## Sc3GaO6 (R3)
PBEsol results
lattice parameter a: 5.245 Å
c-axis length: 13.99 Å
mass per unit volume: 4.495 g/cm^3
⟨d_NN⟩: 2.009 Å
mean separation ⟨d⟩ between scandium and its 6 closest neighbors: 2.119 Å

## defect chalcopyrite cadmium thioaluminate (I-4, No. 82)
PBEsol results
lattice parameter a: 5.519 Å
c-axis length: 10.14 Å
experiment: a = 5.552 Å (tetragonal, single crystal)

## ordered Ga0.5Al0.5Bi (P3m1, No. 156)
PBEsol results
lattice parameter a: 4.472 Å
c-axis length: 7.357 Å

## nickel orthotitanate (Fd-3m, No. 227)
PBEsol results
lattice parameter a: 8.267 Å
mass per unit volume: 5.391 g/cm^3
⟨d_NN⟩: 1.900 Å
mean separation ⟨d⟩ between nickel and its 6 closest neighbors: 2.035 Å

## Ba2ZrSnO6 (P4/mmm, No. 123), O-site N (N_O) (next to 2 Sn), 8.33% N substitution
r2SCAN results
lattice parameter a: 5.903 Å
c-axis length: 4.205 Å
average distance from the dopant site to its 2 nearest neighbors: 2.120 Å
lattice volume change on a per-atom basis: 1.048 %

## filled skutterudite LaFe4P12, P-site S (S_P), sublattice concentration 1/24
PBE results
lattice parameter a: 7.828 Å
average distance from the dopant site to its 4 nearest neighbors: 2.329 Å
lattice volume change on a per-atom basis: 0.044 %

## T2-MgAl2C2
PBEsol results
lattice parameter a: 3.375 Å
c-axis length: 5.772 Å
experiment: a = 3.368 Å

## Ag2NiSn (P4/nmm, No. 129)
PBEsol results
lattice parameter a: 4.156 Å
c-axis length: 7.479 Å
mass per unit volume: 10.11 g/cm^3
⟨d_NN⟩: 2.698 Å
smallest interatomic separation: 2.600 Å

## Si6GeC5 (P31m, No. 157), C-site N (N_C) (site 1 of 2), sublattice concentration 1/15
PBE results
lattice parameter a: 5.606 Å
c-axis length: 5.282 Å
average distance from the dopant site to its 4 nearest neighbors: 1.921 Å
lattice volume change on a per-atom basis: -0.374 %

## Pb6SSe3Te2 (P3m1, No. 156), Pb-site In (In_Pb) (site 6 of 6), sublattice concentration 1/18
r2SCAN results
lattice parameter a: 4.421 Å
c-axis length: 21.60 Å
average distance from the dopant site to its 6 nearest neighbors: 3.014 Å
lattice volume change on a per-atom basis: -0.777 %

## ZrSn2S6, sheet
r2SCAN results
lattice parameter a: 3.671 Å
cell length b: 19.21 Å
thickness d from the bottommost to the topmost atom: 2.942 Å

## In2AlPAs2 (Cm)
PBE results
lattice parameter a: 13.90 Å
cell length b: 4.205 Å
c-axis length: 5.949 Å
angle β between the conventional lattice vectors a and c: 115.2 °

## WMoSe2Te2 (P3m1)
PBE+D3(BJ) results
lattice parameter a: 3.387 Å
c-axis length: 13.21 Å

## Mg2AgZn (Fm-3m), Cd substituting for Ag, 1 in 8
PBE results
lattice parameter a: 6.659 Å
average distance from the dopant site to its 8 nearest neighbors: 2.940 Å
lattice volume change on a per-atom basis: 0.862 %

## MoN (P63/mmc)
PBE results
lattice parameter a: 2.857 Å
c-axis length: 11.40 Å
mass per unit volume: 9.066 g/cm^3
⟨d_NN⟩: 2.164 Å
smallest interatomic separation: 2.147 Å
experiment: MoN (hexagonal): density = 9.2 g/cm³ (298 K)

## TiSSe (P3m1, No. 156)
PBE+D3(BJ) results
lattice parameter a: 3.419 Å
c-axis length: 17.16 Å

## InGa3P4 (R3m), As substituting for P (site 1 of 4), 1 in 16
PBEsol results
lattice parameter a: 3.928 Å
c-axis length: 38.65 Å
average distance from the dopant site to its 4 nearest neighbors: 2.501 Å
lattice volume change on a per-atom basis: 0.695 %

## rock-salt magnesium oxide, O-site F (F_O), 3.7% F substitution
r2SCAN results
lattice parameter a: 4.224 Å
average distance from the dopant site to its 6 nearest neighbors: 2.209 Å
lattice volume change on a per-atom basis: 2.071 %

## ordered Ge1.5Si1.5N4 (R3, No. 146), Ge-site Sb (Sb_Ge), sublattice concentration 1/6
LDA results
lattice parameter a: 9.397 Å
c-axis length: 5.845 Å
average distance from the dopant site to its 4 nearest neighbors: 2.030 Å
lattice volume change on a per-atom basis: 3.000 %

## Co2Pd (P-3m1, No. 164)
LDA results
lattice parameter a: 2.562 Å
c-axis length: 6.154 Å

## molybdenum monocarbide, thin film exposing the (10-10) face, approximately 8 Å thick
PBEsol results
lattice parameter a: 2.886 Å
cell length b: 5.675 Å
⟨d_NN⟩: 2.120 Å
thickness d from the bottommost to the topmost atom: 6.135 Å

## MgAg (R-3m, No. 166), Mg-site Zn (Zn_Mg), 12.5% Zn substitution
PBEsol results
lattice parameter a: 2.989 Å
c-axis length: 13.71 Å
average distance from the dopant site to its 12 nearest neighbors: 2.909 Å
lattice volume change on a per-atom basis: -2.328 %

## CdHg4ZnSe6 (Cm, No. 8), Se-site P (P_Se) (site 4 of 4), 4.17% P substitution
PBEsol results
lattice parameter a: 7.388 Å
cell length b: 12.77 Å
c-axis length: 7.372 Å
average distance from the dopant site to its 4 nearest neighbors: 2.417 Å
lattice volume change on a per-atom basis: -0.691 %

## Cd2SnO4 (Pbam)
PBEsol results
lattice parameter a: 5.588 Å
cell length b: 9.953 Å
c-axis length: 3.207 Å
experiment: a = 5.546, b = 9.888, c = 3.193 Å (diffraction, on the paper's own axes)

## Ni3Cu (I4/mmm, No. 139)
PBE results
lattice parameter a: 3.548 Å
c-axis length: 7.069 Å
mass per unit volume: 8.942 g/cm^3
⟨d_NN⟩: 2.504 Å
smallest interatomic separation: 2.504 Å

## MgZn2O3 (P3m1, No. 156), Zn-site Fe (Fe_Zn) (site 2 of 4), sublattice concentration 1/12
PBEsol results
lattice parameter a: 3.255 Å
c-axis length: 15.51 Å
average distance from the dopant site to its 4 nearest neighbors: 1.951 Å
lattice volume change on a per-atom basis: 0.385 %

## LaNdH6 (R-3m, No. 166)
PBE results
lattice parameter a: 3.866 Å
c-axis length: 18.94 Å

## Al3P2As (I-4m2, No. 119)
PBE results
lattice parameter a: 3.951 Å
c-axis length: 16.74 Å
mass per unit volume: 2.769 g/cm^3
⟨d_NN⟩: 2.409 Å
smallest interatomic separation: 2.398 Å

## In3GaN3As (P3m1, No. 156)
r2SCAN results
lattice parameter a: 3.612 Å
c-axis length: 12.15 Å

## PdAu, thin film exposing the (11-20) face, approximately 8 Å thick
PBEsol results
lattice parameter a: 4.656 Å
cell length b: 4.846 Å
⟨d_NN⟩: 2.702 Å

## monoclinic indium germanate
PBE results
lattice parameter a: 6.740 Å
cell length b: 8.988 Å
c-axis length: 5.025 Å
mass per unit volume: 5.438 g/cm^3
⟨d_NN⟩: 1.848 Å
angle β between the conventional lattice vectors a and c: 102.4 °
experiment: a = 6.647, b = 8.773, c = 4.918 Å (300 K, X-ray diffraction, on the paper's own axes)

## Ga3As2Bi (Cm, No. 8)
PBE results
lattice parameter a: 21.97 Å
cell length b: 4.232 Å
c-axis length: 7.356 Å
angle β between the conventional lattice vectors a and c: 109.4 °